compound	symmetry	case	method	remark	volume [Å³ per atom]	experiment
Sc3AlN	Cmmm	-	MACE-MPA-0 (machine-learned potential)	-	17.3	-
NiSi	P4/nmm	-	HSE06 hybrid DFT	-	11.3	NiSi (Pnma): volume 12.10 Å³/atom (diffraction)
In4NSb3	Pmm2	-	DFT (PBEsol)	-	28.6	-
CaGa3Al	I4mm	-	SevenNet-0 (machine-learned potential)	-	21.0	-
IrInO4	I41md	-	rMS-RPBEl	-	12.1	-
Ag3TaSSe3	R3m	-	PET-MAD-S 1.6+D3(BJ) (machine-learned potential)	-	28.7	-
Cd3Be3S5Te	P3m1	-	DFT (PBEsol)	-	20.4	-
NiAs-type AlAs	P63/mmc	(0001) in-plane biaxial strain of -1.2%	HSE06 hybrid DFT	-	17.7	unstrained AlAs (F-43m): volume 22.67 Å³/atom (diffraction)
rhombohedral double perovskite Ba2BiSbO6	-	at 2 GPa	DFT-LDA	-	14.9	Ba2BiSbO6 (R-3) at ambient pressure: volume 15.66 Å³/atom (diffraction)
Sr2CaSnO	P4/mmm	-	HSE06 hybrid DFT	-	25.7	-
Rb2HgF6	Fm-3m	-	DFT (PBEsol)	-	18.1	-
half-Heusler ZrIrSb	-	-	DFT (PBEsol)	-	20.7	-
Hf2As2Se	P-3m1	-	PET-MAD-S 1.6 (machine-learned potential)	-	22.8	-
B4N3P	Cm	(001) in-plane biaxial strain of -1%	vdW-DF2	-	7.5	-
Co2B	C2/m	-	r2SCAN+rVV10	-	8.7	Co2B (I4/mcm): volume 8.85 Å³/atom (diffraction)
Zn2SnGeP4	I-4	-	r2SCAN+D3(BJ)	-	20.9	-
KNaLiAs	R3m	-	r2SCAN meta-GGA	-	28.1	-
Ag3BiSe4	P-43m	-	PET-OMAD-S (machine-learned potential)	-	27.3	-
BaCa2SeO6	R-3	(0001) in-plane biaxial strain of -2%	DFT (PBEsol)	-	13.7	-
CoPdNi2N	P4/mmm	-	MACE-MPA-0 (machine-learned potential)	not the ground state	10.8	-
Zn2GaNO2	Cmc21	-	r2SCAN meta-GGA	-	11.7	-
AlSeH	P1	-	MACE-MPA-0+D3(BJ) (machine-learned potential)	-	20.0	-
ordered Zn0.5Hg0.5O	C2/c	(001) in-plane biaxial strain of -4.5%	CHGNet 0.3.0 (machine-learned potential)	-	13.5	-
B5N4P	I-4	-	DFT-LDA	-	6.8	-
In4AsBi3	P-43m	-	DFT (PBEsol)	-	35.3	-
BiSbSe3	Pmn21	-	DFT-LDA	-	26.6	-
VCrPt4	Pmmm	-	DFT (PBEsol)	-	14.0	-
TaWV2C4	P3m1	-	r2SCAN meta-GGA	-	10.1	-
WAlO4	Cmmm	(001) in-plane biaxial strain of -2%	r2SCAN meta-GGA	-	9.7	unstrained WAlO4 (C2/m): volume 9.78 Å³/atom (diffraction)
NbRh2Zn	I4/mmm	-	HSE06 hybrid DFT	-	14.5	-
ZnRhF6	R-3	(0001) in-plane biaxial strain of +1.6%	r2SCAN meta-GGA	-	12.5	-
ZrTe2	R-3m	(0001) in-plane biaxial strain of -1%	r2SCAN+D3(BJ)	-	31.5	-